Simulation summary

compound & space group & system & experiment & functional & remark & highest zone-center phonon [cm⁻¹] \\
\hline
germanium (Ge) & - & - & highest zone-centre phonon 300.5 cm⁻¹ (diamond cubic, 300 K, micro-Raman spectroscopy) & r²SCAN & without LO-TO splitting & 298 \\
ordered Ba0.5Sr0.5TiO3 & #160 & ε_biax = -1% in the (0001) plane & - & GGA-PBEsol & without LO-TO splitting & 807 \\